Calculated properties

GaScO3 in R3, rhombohedral, Sn incorporated on the Sc sublattice (site 1 of 2), 1/8 substitution by DD-RSH-CAM => calculated widest gap in the density of states around EF 3.637 eV, calculated energy gap between occupied and unoccupied states 2.227 eV, total spin magnetic moment of the cell 1 μ_B, largest single-site spin moment (m_max) 0.185 μ_B
K2CaCdSb2 in P-4m2, Zn substituting for Cd, 1 in 4 by vdW-DF-cx => calculated widest gap in the density of states around EF 0.752 eV, calculated energy gap between occupied and unoccupied states 0.752 eV
HgCd2MgTe4 in Amm2, orthorhombic, neutral vacant Te site (next to 2 Cd and 2 Mg), cell size N_atoms = 32 by TPSS => calculated widest gap in the density of states around EF 0.796 eV, calculated energy gap between occupied and unoccupied states 0.796 eV
tetragonal bismuth oxybromide, neutral vacant Br site, cell size N_atoms = 24 by HSEsol => calculated widest gap in the density of states around EF 2.583 eV, calculated energy gap between occupied and unoccupied states 0.000 eV [experiment: undoped BiOBr (matlockite, P4/nmm): band gap = 2.64 eV (indirect)]
PtZr2S6 in P-3m1, trigonal by r2SCAN+D3(BJ) => calculated widest gap in the density of states around EF 0.819 eV, calculated energy gap between occupied and unoccupied states 0.819 eV
BiHgBaNa in F-43m, cubic by HSE12s => calculated widest gap in the density of states around EF 0.948 eV, calculated energy gap between occupied and unoccupied states 0.948 eV
PbK4F6 in R-3c, rhombohedral, neutral vacant Pb site, cell size N_atoms = 44 by HSE06 => calculated widest gap in the density of states around EF 3.868 eV, calculated energy gap between occupied and unoccupied states 2.146 eV
Te4O9 in R-3, rhombohedral by LDA => calculated widest gap in the density of states around EF 2.323 eV, calculated energy gap between occupied and unoccupied states 2.323 eV
Y6Cu2Sn2SeS13 in P3 by MS2 => calculated widest gap in the density of states around EF 1.929 eV, calculated energy gap between occupied and unoccupied states 1.929 eV
silver aluminum sulfide in P3m1, trigonal, Zr incorporated on the Ag sublattice, 1/9 substitution by HSE06 => calculated widest gap in the density of states around EF 1.519 eV, calculated energy gap between occupied and unoccupied states 0.542 eV, total spin magnetic moment of the cell 3 μ_B, largest single-site spin moment (m_max) 1.027 μ_B [experiment: undoped AgAlS2 (I-42d): band gap = 3.13 eV (single crystal, room-temperature gap)]
Ca3MoO6 in R-3 by DD-r2SCANH => calculated widest gap in the density of states around EF 5.143 eV, calculated energy gap between occupied and unoccupied states 5.143 eV
ordered Sn0.25Ge0.375Si0.375 in Amm2, orthorhombic by r2SCANh => calculated widest gap in the density of states around EF 0.447 eV, calculated energy gap between occupied and unoccupied states 0.447 eV
Hf2Pt2AlSb in Fdd2 by r2SCANh => calculated widest gap in the density of states around EF 1.519 eV, calculated energy gap between occupied and unoccupied states 1.519 eV
gamma-nickel orthosilicate, Pt incorporated on the Ni sublattice, 1/8 substitution by r2SCAN50 => calculated widest gap in the density of states around EF 6.073 eV, calculated energy gap between occupied and unoccupied states 6.073 eV, total spin magnetic moment of the cell 14 μ_B, largest single-site spin moment (m_max) 1.825 μ_B
Ga6P3As2Sb in Pmm2, orthorhombic, neutral vacant Ga site (site 1 of 6), cell size N_atoms = 24 by HSE06 => calculated widest gap in the density of states around EF 0.857 eV, calculated energy gap between occupied and unoccupied states 0.000 eV
GaHg2CuSe4 in I-42m, tetragonal, Cd incorporated on the Hg sublattice, 1/8 substitution by HSE06 => calculated widest gap in the density of states around EF 0.566 eV, calculated energy gap between occupied and unoccupied states 0.566 eV
NaRbSe in P4/nmm, tetragonal by HSE06 => calculated widest gap in the density of states around EF 2.921 eV, calculated energy gap between occupied and unoccupied states 2.921 eV
Sc4InAlN6 in Pmm2, Sb substituting for N (site 1 of 6), 1 in 24 by HSE06 => calculated widest gap in the density of states around EF 1.513 eV, calculated energy gap between occupied and unoccupied states 1.513 eV
Cs3H2F in I4/mmm, tetragonal, S incorporated on the F sublattice, 1/5 substitution by HSE06 => calculated widest gap in the density of states around EF 3.205 eV, calculated energy gap between occupied and unoccupied states 0.472 eV, total spin magnetic moment of the cell 1 μ_B, largest single-site spin moment (m_max) 0.470 μ_B
OsRuSrO6 in P312, trigonal, N incorporated on the O sublattice, N doping level: 16.7% by HSE12s (remark: doubtful: the k-points may have missed a band edge, or a crossing of bands) => calculated widest gap in the density of states around EF 1.251 eV, calculated energy gap between occupied and unoccupied states 1.251 eV
Ca2MnSe3 in Cmcm, Cu substituting for Mn, 1 in 6 by r2SCAN0 => calculated widest gap in the density of states around EF 2.478 eV, total spin magnetic moment of the cell 24 μ_B, largest single-site spin moment (m_max) 4.445 μ_B
Zn2CdMgTe4 in I-4, tetragonal, Ga incorporated on the Zn sublattice (site 1 of 2), 1/8 substitution by r2SCAN => calculated widest gap in the density of states around EF 1.389 eV, calculated energy gap between occupied and unoccupied states 0.000 eV
scandium oxyfluoride in P41212, tetragonal, Cl incorporated on the O sublattice, Cl doping level: 25% by rev-vdW-DF2 => calculated widest gap in the density of states around EF 4.012 eV, calculated energy gap between occupied and unoccupied states 0.000 eV
InSnSe3, sheet by PBEsol => calculated widest gap in the density of states around EF 0.939 eV, calculated energy gap between occupied and unoccupied states 0.939 eV